Zn2SSe (space group R3m) / DFT-PBE / volume 21.8 Å³/atom
Ni3Zn3GaSb (space group Amm2), +1.2% (001) biaxial strain / DFT-PBEsol / volume 13.6 Å³/atom
ordered Ca0.5Sr0.5O2 (space group I422), +1.5% strain applied along the [001] axis / DFT (r2SCAN) / volume 12.7 Å³/atom
LiAgGeO3 (space group Pmm2), -1% strain applied along the [001] axis / DFT-PBE / volume 13.9 Å³/atom
CoFe (space group P-3m1), -1.5% (10-10) biaxial strain / DFT-PBEsol (remark: doubtful) / volume 10.0 Å³/atom; vs observed: unstrained CoFe (Pm-3m): volume = 11.66 Å³/atom (diffraction)
Ba3CoRuO6 (space group C2/c) / PBE+U / volume 15.8 Å³/atom
Ti2GaAl (space group Pmm2), +3% uniaxial strain along [100] / DFT (LDA) / volume 15.2 Å³/atom
ordered PbZr0.5Ti0.5O3 (space group P4mm), +1.6% (001) biaxial strain / SevenNet-l3i5 (machine-learned potential) / volume 14.3 Å³/atom
ordered W0.25Mo0.75SSe (space group Cm), +4.5% strain applied along the [001] axis / MACE-MPA-0+D3(BJ) (machine-learned potential) / volume 19.5 Å³/atom
cubic zirconium oxide (space group Fm-3m) / PET-OMat-S (machine-learned potential) / volume 11.2 Å³/atom; vs observed: volume = 11.34 Å³/atom (diffraction)
MoVC2 (space group Pmma) / DFT-PBE / volume 10.0 Å³/atom
GeSc2Se2Te2 (space group I-4m2), +1% strain applied along the [100] axis / DFT-PBEsol / volume 25.8 Å³/atom
Rb2LiLuCl6 (space group R-3m) / WC / volume 27.1 Å³/atom
ordered NiGe0.125Si0.875 (space group Pm), +4.5% strain applied along the [100] axis / DFT-PBE / volume 12.5 Å³/atom
CsPbFBr2 (space group P4/mmm) / DFT (LDA) / volume 32.3 Å³/atom
ordered Mg0.8Hg0.2O (space group R-3m) / MACE-MPA-0 (machine-learned potential) / volume 10.6 Å³/atom
LaCrGe3 (space group P63/mmc), +1.5% uniaxial strain along [11-20] / PET-OMat-S (machine-learned potential) / volume 19.4 Å³/atom; vs observed: unstrained LaCrGe3 (P63/mmc): volume = 19.20 Å³/atom (295 K, diffraction)
GeSi5 (space group P3m1), under an applied pressure of 3 GPa / Tersoff (force field) / volume 19.8 Å³/atom
BiAsSTe2 (space group R3m) / DFT (LDA) / volume 26.5 Å³/atom
eta-Hf3N2 (space group R-3m), +2% strain applied along the [0001] axis / DFT (r2SCAN) / volume 13.9 Å³/atom
ordered Ge0.25Si0.75O2 (space group P-4m2), under an applied pressure of 6 GPa / DFT-PBEsol / volume 17.5 Å³/atom
InVP2Br2 (space group P-6m2) / PBE+D3(BJ) / volume 22.8 Å³/atom
Ag2Zn (space group I4/mmm) / PET-OMAD-S (machine-learned potential) / volume 15.6 Å³/atom
ordered W0.8Mo0.2 (space group Fmmm), -1.5% (100) biaxial strain / EAM (force field) / volume 15.6 Å³/atom
η2-AlCu, +1.6% strain applied along the [100] axis / DFT-PBEsol / volume 13.8 Å³/atom; vs observed: unstrained AlCu (C2/m): volume = 14.03 Å³/atom (diffraction)
PbZrS3 (space group Pnma), -2.4% (010) biaxial strain / PET-OMAD-S (machine-learned potential) / volume 22.3 Å³/atom; vs observed: unstrained PbZrS3 (Pnma): volume = 23.63 Å³/atom (diffraction)
ZrNiSi2 (space group Pmc21), +0.5% (100) biaxial strain / MACE-MPA-0 (machine-learned potential) / volume 15.0 Å³/atom
Zr3N4 (space group Fd-3m) / PET-MAD-S 1.6 (machine-learned potential) / volume 13.6 Å³/atom; vs observed: Zr3N4 (I-43d): volume = 10.94 Å³/atom (diffraction)
NbMoSe3Te (space group P3m1) / PBE+D3(BJ) / volume 21.3 Å³/atom
hcp Ru (space group P63/mmc), -2.4% biaxial strain in the (10-10) plane / DFT-PBE / volume 13.3 Å³/atom; vs observed: unstrained Ru (P63/mmc): volume = 13.55 Å³/atom (diffraction)
ReRu2Si (space group Fm-3m) / DFT-PBEsol / volume 13.5 Å³/atom
Zn3GeO4 (space group R3m) / rVV10 / volume 12.9 Å³/atom